Task: estimate the r2SCAN+U+rVV10 result for Mn(H2PO4)2·2H2O (P21/c).
Answer: largest spin moment within a sphere 4.29 μB, mean spin splitting in the top 1 eV of filled states 0.003 eV, mean spin splitting in the bottom 1 eV of empty states 0.004 eV and best other order less best altermagnet -0.1 meV per magnetic atom

Q: What does r²SCAN give for HfCo$_{4}$As$_{2}$ (P4$_{2}$/mnm)?
A: The largest spin moment within a sphere is 1.55 μB and the best other order less best altermagnet is -32 meV per magnetic atom.

Q: What does r2SCAN+U give for KCeMnWO$_{6}$ (R3m)?
A: The largest spin moment within a sphere is 4.11 μB.

Q: What does r2SCAN+U give for Ba$_{2}$LuUO$_{6}$ (Fm$\bar{3}$m)?
A: The largest spin moment within a sphere is 0.89 μB.

Q: What does r²SCAN give for double perovskite Gd$_{2}$ZnTiO$_{6}$?
A: The largest spin moment within a sphere is 6.85 μB and the best other order less best altermagnet is -0.6 meV per magnetic atom.

Task: estimate the r²SCAN result for ZrVGa$_{2}$ (Pnma).
Answer: largest spin moment within a sphere 1.37 μB

Task: estimate the r²SCAN result for Y$_{5}$Cu$_{2}$Sn (I4/mcm).
Answer: largest spin moment within a sphere 0.16 μB

Q: What does r2SCAN+U give for Tl$_{2}$CdCoF$_{6}$ (P2/m)?
A: The largest spin moment within a sphere is 2.63 μB.

Q: What does r²SCAN give for CaMn$_{2}$Ge$_{2}$ (I4/mmm)?
A: The largest spin moment within a sphere is 3.68 μB.
As measured, it has an ordered moment of 2.7 μB (for Mn, roughly, at 2 K, by neutron diffraction).

Q: What does r²SCAN give for MnPt2Cu (P4/mmm)?
A: The largest spin moment within a sphere is 4.03 μB.

Task: estimate the r²SCAN result for MnZnGa$_{2}$ (P4/mmm).
Answer: largest spin moment within a sphere 3.62 μB

Q: What does r2SCAN+U give for SrZnNi$_{2}$F$_{8}$ (Cmmm)?
A: The largest spin moment within a sphere is 1.75 μB.

Task: estimate the r2SCAN+U result for Ba2CoWO6 (Fm-3m).
Answer: largest spin moment within a sphere 2.65 μB
As measured, it has an ordered moment of 2 μB (for Co, at 2 K, by neutron diffraction, on a powder).

Task: estimate the r2SCAN+U result for ZrVO$_{4}$ (P2$_{1}$/c).
Answer: largest spin moment within a sphere 0.83 μB and best other order less best altermagnet -15 meV per magnetic atom

Q: What does r2SCAN+rVV10 give for Cs$_{2}$NiRh$_{2}$Se$_{4}$ (Fmmm)?
A: The largest spin moment within a sphere is 0.65 μB and the best other order less best altermagnet is -75 meV per magnetic atom.

Task: estimate the r2SCAN+rVV10 result for CrRhTe$_{4}$ (P2/m).
Answer: largest spin moment within a sphere 3.02 μB